| formula | symmetry | system | theory | remark | result | measured |
|---|---|---|---|---|---|---|
| rhombohedral BaAg2Al | R-3m | - | PET-MAD-S 1.6 (machine-learned potential) | - | volume 27.3 Å³/atom | - |
| rhombohedral Ag2Cu3 | R-3m | - | optB88-vdW | - | volume 15.4 Å³/atom | - |
| cubic Ti2MoPt | Fm-3m | lattice parameters set to Hf2MoPt values | LAK | - | density of states within about 0.2 eV of the Fermi level 0.398 states/eV per atom; mean Fermi velocity 2.606 10⁵ m/s | - |
| monoclinic Ta4NiIr7 | C2/m | - | DFT (r2SCAN) | - | density 19.66 g/cm³; mean distance to the nearest neighbour 2.690 Å; lattice constant a 7.870 Å; lattice constant b 7.610 Å; lattice constant c 6.316 Å; β of the conventional cell 108.1 ° | - |
| rhombohedral V2IrC | R3m | uniaxially strained by +0.5% along [11-20] | DFT (r2SCAN) | - | mean transverse strain -0.119 % | - |
| rhombohedral YInS2 | R-3m | lattice parameters set to ScInS2 values | MACE-MPA-0 (machine-learned potential) | - | lowest optical phonon at the zone centre (negative if imaginary) 58.14 cm⁻¹ | - |
| Zn3Hg3Se2S4 | Cm | - | r²SCAN+SOC | - | hole mass (harmonic mean over directions) 0.231 m_e | - |
| Li2YInSeS3 | Pm | - | DFT (PBEsol) | - | volume 19.7 Å³/atom | - |
| tetragonal MgMnCo2 | P4/mmm | - | PET-OMat-S (machine-learned potential) | - | bulk modulus 129 GPa | - |
| tetragonal B7N4P3 | I-4m2 | under 4.5 GPa | DFT (r2SCAN) | without LO-TO splitting | top optical phonon 1091 cm-1 | - |
| zinc-blende ZnSe | F-43m | at 1 GPa | DFT (r2SCAN) | - | mean electronic relative permittivity 6.390; long-wavelength refractive index (mean over directions) 2.528; birefringence (extraordinary less ordinary index) 0.000 | ZnSe (F-43m) at ambient pressure: electronic permittivity 5.7, refractive index 2.4 (infrared) |
| tetragonal CaLuZn | I4mm | - | SevenNet-l3i5 (machine-learned potential) | - | lowest optical phonon at the zone centre (negative if imaginary) 88.40 cm⁻¹ | - |
| Mg3ZnS3Te | R3m | - | DFT (r2SCAN) | - | energy of formation -1.30 eV/atom | - |
| MoPt2Au2 | P-3m1 | +2% uniaxial strain along [1-100], other dimensions held | DFT (PBEsol) | without LO-TO splitting | top optical phonon 228 cm-1 | - |
| cubic magnesium peroxide | Pa-3 | - | DFT (r2SCAN) | without LO-TO splitting | top optical phonon 910 cm-1 | - |
| cubic VPt2Al | Fm-3m | - | OFR2 | - | reflectance at 589 nm 46.04 %; refractive index at 589 nm 1.897; extinction coefficient at 589 nm 2.381; refractive index at 193 nm 1.602; extinction coefficient at 193 nm 2.101 | - |
| tetragonal Nb4Mn | I4/m | +3% biaxial strain parallel to (001), zero out-of-plane strain | DFT (PBEsol) | without LO-TO splitting | top optical phonon 229 cm-1 | - |
| tetragonal MoNiCu2 | P4mm | - | DFT (r2SCAN) | - | lowest optical phonon at the zone centre (negative if imaginary) 134.4 cm⁻¹ | - |
| anti-NiAs-type niobium nitride | - | -0.5% (11-20) biaxial strain | hybrid DFT (HSE06) | - | lowest optical phonon at the zone centre (negative if imaginary) 184.3 cm⁻¹ | - |
| La4PdAg3 | P4/mmm | - | r²SCAN+SOC | - | density of states within about 0.2 eV of the Fermi level 0.919 states/eV per atom | - |
| trigonal Hf2Ta3VC6 | P3m1 | - | DFT (PBEsol) | - | density of states within about 0.4 eV of the Fermi level 0.309 states/eV per atom; shear modulus (Hill average) 216.9 GPa; Young's modulus (Hill average) 525.9 GPa; elastic constant C11 580.9 GPa; elastic constant C12 142.2 GPa; elastic constant C13 187.2 GPa | - |
| cubic Nb3Rh | Fm-3m | - | HISS | - | volume 16.4 Å³/atom | Nb3Rh (Pm-3n): volume 16.73 Å³/atom (diffraction) |
| monoclinic HfNb2C2 | C2/m | - | DFT (PBEsol) | - | volume 13.6 Å³/atom | - |
| cubic Cd3HgSe4 | P-43m | - | DFT (PBEsol) | - | lowest optical phonon at the zone centre (negative if imaginary) 27.74 cm⁻¹; mean lattice thermal conductivity at 300 K 2.599 W/(m K); mean lattice thermal conductivity at 300 K with a single isotope of each element 2.624 W/(m K) | - |
| tetragonal GaAl2P2Sb | I-4m2 | under 2 GPa | DFT (r2SCAN) | - | lowest optical phonon at the zone centre (negative if imaginary) 85.37 cm⁻¹; mean lattice thermal conductivity at 300 K 30.95 W/(m K); lattice thermal conductivity across the c axis at 300 K 35.80 W/(m K); mean lattice thermal conductivity at 300 K with a single isotope of each element 31.92 W/(m K) | - |
| rhombohedral Ga4AlBN6 | R3 | uniaxially strained by -2% along [0001] | DFT (r2SCAN) | without LO-TO splitting | top optical phonon 822 cm-1 | - |
| ScPtNiCu | Pmmm | - | DFT (r2SCAN) | - | energy of formation -0.67 eV/atom | - |
| orthorhombic PbPtO4 | Cmmm | - | optB86b-vdW | - | density of states within about 0.2 eV of the Fermi level 0.241 states/eV per atom | - |
| tetragonal W2TaMo3 | P4mm | - | hybrid DFT (HSE06) | - | bulk modulus 290 GPa | - |
| tetragonal BaZnGa2Mg | I-4m2 | - | hybrid DFT (HSE06) | - | density of states within about 0.2 eV of the Fermi level 0.382 states/eV per atom | - |
| orthorhombic antimony selenide | Pnma | -1% (100) biaxial strain | rVV10 | - | lowest optical phonon at the zone centre (negative if imaginary) 11.77 cm⁻¹ | - |
| hexagonal RbZnP | P63/mmc | - | TM | - | hole mass (harmonic mean over directions) 0.202 m_e | - |